First-principles data

GGA-PBEsol run on TiGaSb [Fdd2, No. 43], (1 0 0) surface, 5.3 Å film finished: density of states within about 0.2 eV of the Fermi energy = 0.790 states/eV per atom
GGA-PBE run on ordered AlP0.5As0.5 [R3m, No. 160], (11-20) surface, 6.0 Å film finished: CBM depth below vacuum = 5.08 eV
GGA-PBE run on Ca4InBi [P4mm, No. 99], point defect Sc_Ca (next to 1 Bi, 8 Ca and 4 In), 1 in 16 finished: cell parameter a = 4.836 angstrom, unit-cell edge length c = 8.541 angstrom, average distance from the impurity site to the 13 nearest atoms = 3.742 angstrom, atomic volume change ΔΩ/Ω0 = -2.608 %
rev-vdW-DF2 run on CsSrCl3 (cesium strontium chloride) [Cm, No. 8] (remark: doubtful) finished: E_f = -2.51 eV per atom
SevenNet-0 (machine-learned potential) run on ordered In0.25Ga0.75As0.25P0.25Sb0.5 [Cm, No. 8] finished: polycrystalline shear modulus in the Voigt-Reuss-Hill approximation = 17.99 GPa, Young's modulus E in the Hill approximation = 47.62 GPa, highest phonon frequency at q = 0 for the cell used in the calculation = 289.0 1/cm, alloy formation enthalpy from the Cm parent compounds InGa3As2Sb2 and InGa3P2Sb2 = 5.481 meV atom⁻¹, νH = 0.324, empirical Vickers hardness estimate = 2.716 GPa
PBE+D3(BJ)+U run on ZnO [F-43m], (110) surface, 8.2 Å film (remark: doubtful: it includes the strain energy of another functional's geometry) finished: specific surface energy = 1.20 J m⁻²
EAM (force field) run on CoAgCu [I4mm] finished: lowest zone-center optical phonon frequency (negative if imaginary) = 116.1 1/cm
GGA-PBEsol run on ordered Zr0.5Ti0.5O2 [Cm, No. 8], vanadium-on-Ti substitution (4-fold site), 16.7% V finished: cell parameter a = 12.62 angstrom, length of lattice vector b = 3.903 angstrom, unit-cell edge length c = 9.090 angstrom, average distance from the impurity site to the 4 nearest atoms = 1.903 angstrom, atomic volume change ΔΩ/Ω0 = 1.295 %
GGA-PBE run on Heusler Co2MnGa finished: mean atomic volume = 11.6 A^3/atom
GGA-PBEsol run on CoPdSi [P-62m, No. 189] finished: density of states within about 0.4 eV of the Fermi energy = 0.804 states/eV per atom, spin polarization near the Fermi level = -32.36 %, maximum spin magnetic moment on a single atom = 0.464 Bohr magnetons
r2SCAN+rVV10 run on Mg4H2O5 [P-3m1], sheet, 2 layers finished: electron effective mass m* = 0.92 m₀
rSCAN run on NbCo2Al [P4/mmm, No. 123], neutral point defect Al_Co, 32-atom cell finished: density of states within about 0.4 eV of the Fermi energy = 0.635 states/eV per atom
GGA-PBE run on Sn4C3Ge [P3m1, No. 156], (11-20) surface, 3.8 Å film finished: calculated smallest direct gap = 0.635 eV
PBE+D3(BJ) run on ordered Bi2S0.5Se2.5 [Pm, No. 6], nanosheet, 1 layer finished: E_f = -0.33 eV per atom
GGA-PBE run on Mg3ZnO4 [Pm-3m] finished: mean atomic volume = 9.8 A^3/atom
DFT-LDA run on Fe5Ni [Cmmm, No. 65] finished: density of states within about 0.2 eV of the Fermi energy = 1.264 states/eV per atom, spin polarization near the Fermi level = -26.14 %, maximum spin magnetic moment on a single atom = 2.547 Bohr magnetons
GGA-PBEsol run on 1H-CaAlSi [P-6m2, No. 187], (11-20) surface, 8.4 Å film finished: density of states within about 0.2 eV of the Fermi energy = 0.533 states/eV per atom
optB88-vdW run on beta-gallium monosulfide, nanosheet, 2 layers finished: VBM depth below vacuum = 6.06 eV; vs experiment: GaS (P63/mmc): ionisation energy = 6.5 eV
vdW-DF run on HfTiNbN3 [Imm2, No. 44] (remark: doubtful: it includes the strain energy of another functional's geometry) finished: E_f = -1.64 eV per atom
DFT-LDA run on zinc-blende GaSb [F-43m] finished: calculated electronic band gap = 0.15 eV; vs experiment: band gap = 0.67 eV (298 K)
r2SCAN meta-GGA run on ordered Ge0.75Si0.25 [P63mc, No. 186], point defect Al_Ge (next to 1 Ge and 3 Si), under -1.6% of biaxial strain in the (0001) plane, 16.7% Al finished: calculated electronic gap between occupied and empty levels = 0.000 eV
GGA-PBEsol run on ordered NbS0.5Te1.5, nanosheet finished: cell parameter a = 3.497 angstrom, length of lattice vector b = 6.146 angstrom, ⟨dNN⟩ = 2.596 angstrom, separation of the outermost nuclei along the surface normal = 3.844 angstrom, mean Te–neighbor distance (3 nearest neighbors) = 2.798 angstrom
HSE06@PBE run on Ga3PAs2 [Imm2, No. 44] finished: calculated smallest direct gap = 1.723 eV
GGA-PBE run on TiVP4O14 [P1, No. 1] finished: E_f = -2.33 eV per atom
WC run on Mg3La3TlGa2 [P-6] (remark: doubtful: it includes the strain energy of another functional's geometry) finished: alloy formation enthalpy from the P-62m parent compounds MgLaTl and MgLaGa = 10.19 meV atom⁻¹
GGA-PBE run on hexagonal cadmium monosulfide, (10-10) surface, 18.2 Å film finished: VBM depth below vacuum = 5.96 eV; vs experiment: CdS (P63mc): ionisation energy = 7.26 eV (photoemission)
PW91 run on ordered PtGe0.5Si0.5, (100) surface slab, about 8 Å thick ({110} on the underlying tetragonal axes), with Pd for the outermost Ge finished: density of states within about 0.2 eV of the Fermi energy = 0.614 states/eV per atom
PW91 run on ordered Al1.5Ga0.5BP3 [Pm, No. 6] (remark: doubtful: it includes the strain energy of another functional's geometry) finished: alloy formation enthalpy from the Pm parent compounds Ga2BP3 and Al2BP3 = 3.543 meV atom⁻¹
GGA-PBE run on Si2CGe [Pmn21, No. 31] finished: E_f = 0.26 eV per atom
PET-OMAD-S (machine-learned potential) run on alpha-stannous sulfide [Pnma, No. 62], (0 1 0) surface, 6.0 Å film finished: specific surface energy = 0.54 J m⁻²
AM05 run on antiperovskite Sr3SnO, point defect P_Sn, 1 in 7 (remark: doubtful: it includes the strain energy of another functional's geometry) finished: substitution energy E_sub = 0.41 eV
revPBE run on NbP (niobium monophosphide) [I41md, No. 109], (1 1 0) surface, 3.5 Å film finished: vacuum work function = 4.14 eV